Simulation summary

At the PBE level, B19 AuTi shows an energy of formation of -0.40 eV/atom. According to PBE, orthorhombic BiBa4As (No. 63) (+2.25% biaxial strain parallel to (100)) has a volume of 43.9 Å³/atom. According to CHGNet 0.3.0 (machine-learned potential), tetragonal FeSrCO2 (No. 123) has an elastic constant C44 of 33.58 GPa, a Poisson's ratio (Hill average) of 0.263, a longitudinal speed of sound in a polycrystal of 5.517 km/s, a transverse speed of sound in a polycrystal of 3.131 km/s and an elastic Debye temperature of 451.3 K. According to vdW-DF, trigonal Ga2NAs (No. 156) has a density of states within about 0.2 eV of the Fermi level of 0.155 states/eV per atom. At the PBEsol level, HfTi2VSi4 (Pmm2) (at 4 GPa) shows a calculated band gap of 0.00 eV. At the PET-OMAD-S (machine-learned potential) level, tetragonal Zr2PbBaO6 (No. 123) (-3% axial strain in the [110] direction) shows an energy relative to the unstrained cell of 8.320 meV/atom and a uniaxial stress, positive in tension of -6.205 GPa. At the LDA level, orthorhombic SnSiO4 (No. 65) (under biaxial strain of -3% in the (001) plane, other dimensions fixed) shows a calculated smallest direct gap of 3.327 eV. According to PBE, Ca2HfZrS6 (R3) (at 2 GPa) has a volume of 23.3 Å³/atom. At the MACE-MPA-0 (machine-learned potential) level, rhombohedral Sn3SiO8 (No. 148) shows a shear modulus (Hill average) of 113.5 GPa, a Young's modulus (Hill average) of 293.1 GPa, an elastic constant C11 of 417.9 GPa, an elastic constant C12 of 174.2 GPa, an elastic constant C13 of 119.1 GPa and an elastic constant C33 of 440.3 GPa. According to r²SCAN, trigonal TaTiSeTe3 (No. 156) has a density of states within about 0.2 eV of the Fermi level of 0.621 states/eV per atom. According to PBE, monoclinic ZrGe3O8 (No. 10) has a calculated smallest direct gap of 0.792 eV. At the PET-MAD-S 1.6 (machine-learned potential) level, hexagonal AlNbTiC (No. 187) (under uniaxial strain of +3% in the [0001] direction, other dimensions fixed) (remark: without LO-TO splitting) shows a top optical phonon of 644 cm-1. At the HSE06@PBE level, trigonal Zn2SeTe (No. 156) (under +1.5% shear between [1-100] and [0001]) shows a calculated band gap of 1.36 eV. As measured, unstrained ZnSe0.5Te0.5 (alloy, F-43m) has a band gap of 2.12 eV. According to revPBE, a 2D form of SnSSe has a lowest optical phonon at the zone centre (negative if imaginary) of 64.35 cm⁻¹. According to rev-vdW-DF2, a 2D form of GeSc2SeTe3 (under an in-plane biaxial strain of +1%) (remark: doubtful) has an electron affinity of 4.87 eV. At the CHGNet 0.3.0 (machine-learned potential) level, monoclinic SiGe (No. 11) (-1.2% biaxial strain parallel to (001)) (remark: without LO-TO splitting) shows a top optical phonon of 468 cm-1. When Si0.5Ge0.5 (diamond-type random alloy, Fd-3m) is measured, the highest zone-centre phonon is 490 cm⁻¹ (film, 300 K, Raman scattering). At the GFN1-xTB (tight binding) level, titanium dioxide(B) (No. 12) (-1.5% biaxial strain parallel to (001)) shows an energy relative to the unstrained cell of 4.620 meV/atom and a mean in-plane stress, positive in tension of -4.789 GPa. According to PBEsol, hcp silver has a density of states within about 0.2 eV of the Fermi level of 0.296 states/eV per atom. At the PET-OMat-S (machine-learned potential) level, monoclinic Ti2FeS2Se2 (No. 12) (at 10 GPa) shows a volume of 15.1 Å³/atom. According to LDA, trigonal Co2NBr (No. 156) (remark: doubtful) has a density of states within about 0.2 eV of the Fermi level of 1.044 states/eV per atom, a mean Fermi velocity of 1.658 10⁵ m/s, a spin polarisation near the Fermi level of -22.91 % and a largest spin moment on one atom of 1.532 μB. At the r²SCAN level, monoclinic Ge3Si3N8 (No. 6) (-1.6% biaxial strain parallel to (001)) shows a calculated band gap of 4.02 eV. According to PET-MAD-S 1.6 (machine-learned potential), YInB2N4 (P2/m) has a lowest optical phonon at the zone centre (negative if imaginary) of 86.49 cm⁻¹. At the PBEsol level, rhombohedral TiBi2MgO6 (No. 148) (-1.5% biaxial strain parallel to (0001)) shows a lattice constant a of 5.551 Å, a lattice constant c of 13.43 Å, a density of 8.144 g/cm³, a mean distance to the nearest neighbour of 2.043 Å, a shortest distance from Ti to its first shell of neighbours of 1.954 Å and a longest distance from Ti to its first shell of neighbours of 1.954 Å. According to PBE, a 2D form of indium monoselenide (under an in-plane biaxial strain of -0.75%) has a mean electron mass of 0.18 m_e.